Simulation summary

The Te_Br defect (4-fold site) in CsBr3 (space group Pnma, #62) (1 of 24 replaced) was studied in PBEsol, where its theoretical largest gap near EF equals 1.731 eV and its theoretical electronic gap between occupied and empty levels equals 0.442 eV. The Mo_Hf (q = 0) defect in HfMoSb4 (space group Cm, #8) (simulation box of 48 atoms) was studied in r²SCAN0 (remark: doubtful), where its theoretical largest gap near EF equals 0.666 eV and its theoretical electronic gap between occupied and empty levels equals 0.666 eV. Within HSE06, B substituting for Ge in BeHgGeSe4 (space group I-4) (1 in 5) is found to have a theoretical largest gap near EF of 1.714 eV and a theoretical electronic gap between occupied and empty levels of 0.000 eV. Bi substituting for Al in RuAl2 (space group I4/mmm) (1 in 18) was studied in HSE06 (remark: doubtful: a hybrid seldom loses a moment, so this one has probably kept a false state from its start), where its theoretical largest gap near EF equals 0.378 eV, its theoretical electronic gap between occupied and empty levels equals 0.000 eV, its net magnetic moment of the simulation cell (spin only) equals 0.000 μ_B and its largest local spin magnetic moment μ_spin equals 0.000 μ_B. When undoped RuAl2 (Fddd) is measured, the band gap is 0.3 eV (polycrystal, 95% dense, Arrhenius fit of resistivity above 500 K). Within PBEsol+SOC, the Ba_Ce defect in α-NaFeO2-type KCeS2 (1 of 7 replaced) (remark: doubtful: the moment doesn't fit the electron count, so bands are partly filled on this k-mesh) is found to have a theoretical largest gap near EF of 2.038 eV and a theoretical electronic gap between occupied and empty levels of 0.000 eV. Ga substituting for In in ZnInNO (space group Pmc21) (1 in 8) was studied in HSE06, where its theoretical largest gap near EF equals 1.175 eV and its theoretical electronic gap between occupied and empty levels equals 1.175 eV. Within HSE06, CaLa2Se4 (space group P2/m, #10) is found to have a theoretical largest gap near EF of 2.034 eV and a theoretical electronic gap between occupied and empty levels of 2.034 eV. The Sb_Si defect in LiGaSi2O6 clinopyroxene (space group C2/c, #15) (1 of 8 replaced) was studied in HSEsol, where its theoretical largest gap near EF equals 2.252 eV, its theoretical electronic gap between occupied and empty levels equals 1.720 eV, its net magnetic moment of the simulation cell (spin only) equals 1 μ_B and its largest local spin magnetic moment μ_spin equals 0.238 μ_B. The Na_i (q = 0) defect in RbNa4I5 (space group C2/m, #12) (simulation box of 30 atoms) was studied in HSE06, where its theoretical largest gap near EF equals 4.384 eV and its theoretical electronic gap between occupied and empty levels equals 0.000 eV. The S_Se (q = 0) defect in Pb4SSeTe2 (space group Pm, #6) (simulation box of 32 atoms) was studied in revPBE0, where its theoretical largest gap near EF equals 1.319 eV and its theoretical electronic gap between occupied and empty levels equals 1.319 eV. The V_B (q = 0) defect (site 2 of 2) in Al2BP3 (space group Cm, #8) (simulation box of 72 atoms) was studied in HSE06 (remark: doubtful: the moment doesn't fit the electron count, so bands are partly filled on this k-mesh), where its theoretical largest gap near EF equals 0.806 eV, its theoretical electronic gap between occupied and empty levels equals 0.000 eV, its net magnetic moment of the simulation cell (spin only) equals 1.5 μ_B and its largest local spin magnetic moment μ_spin equals 0.276 μ_B. La2MoO6 (space group P21/c, #14) was studied in r²SCAN0, where its theoretical largest gap near EF equals 4.924 eV and its theoretical electronic gap between occupied and empty levels equals 4.924 eV. In the lab, La2MoO6 (I-42m) shows a band gap of 3.65 eV (powder, absorption edge from reflection spectrum). The Ga_B defect (site 2 of 3) in KB3S5 (space group P1, #1) (1 of 12 replaced) was studied in HSE06, where its theoretical largest gap near EF equals 3.592 eV and its theoretical electronic gap between occupied and empty levels equals 3.592 eV. The P_N defect (next to 1 N) in BaWN3 (space group C2/m, #12) (1 of 18 replaced) was studied in GW (G₀W₀@r²SCAN), where its theoretical largest gap near EF equals 1.899 eV and its theoretical electronic gap between occupied and empty levels equals 1.899 eV. Within GW (G₀W₀@r²SCAN), Cs6Fe2O5 (space group Cm) is found to have a theoretical largest gap near EF of 2.422 eV and a theoretical electronic gap between occupied and empty levels of 2.422 eV. Within r²SCAN+rVV10, the V_O (q = 0) defect (next to 2 Ga and 1 W) in Ga2MnWO8 (space group Cmmm, #65) (simulation box of 24 atoms) is found to have a theoretical largest gap near EF of 0.738 eV and a theoretical electronic gap between occupied and empty levels of 0.000 eV. The Y_La defect (7-fold site) in La3AuS6 (space group P-1, #2) (1 of 9 replaced) was studied in r²SCAN0, where its theoretical largest gap near EF equals 2.504 eV and its theoretical electronic gap between occupied and empty levels equals 2.504 eV. A nanosheet of Hf2S3Se was studied in HSE03, where its theoretical largest gap near EF equals 1.509 eV and its theoretical electronic gap between occupied and empty levels equals 1.509 eV. Within r²SCAN+D3(BJ), a neutral O vacancy (site 1 of 4) in ZnSnGe2O7 (space group C2) (33-atom cell) is found to have a theoretical largest gap near EF of 2.699 eV and a theoretical electronic gap between occupied and empty levels of 2.699 eV. Within HISS, SrPtWO6 (space group P312, #149) is found to have a theoretical largest gap near EF of 4.278 eV and a theoretical electronic gap between occupied and empty levels of 4.278 eV. Within r²SCAN, the Nd_La defect in Ba2LaNbO6 (space group C2/m, #12) (1 of 4 replaced) (remark: doubtful) is found to have a theoretical largest gap near EF of 2.170 eV. Within PBEsol+U, Nb substituting for Mo in Ni2Mo3O8 (space group P63mc) (1 in 6) (remark: doubtful: the cells may differ in a second way, such as a distortion that only some of them made, so their differences needn't come from the stated change) is found to have a theoretical largest gap near EF of 0.554 eV and a theoretical electronic gap between occupied and empty levels of 0.554 eV. Experimentally, undoped Ni2Mo3O8 (polar hexagonal A2Mo3O8 (kamiokite type), P63mc) has a band gap of 1.7 eV (single crystal, optical transmittance). A vanadium atom occupying a molybdenum lattice site in 2H-MoSe2 (25% V substitution) was studied in HSE06+D3(BJ) (remark: doubtful), where its theoretical largest gap near EF equals 0.376 eV. When MoSe2 (P63/mmc) is measured, the band gap is 1.1 eV (n-type). Within HSE06, Sr2PrSbO6 (space group P21/c, #14) (remark: doubtful) is found to have a theoretical largest gap near EF of 3.455 eV.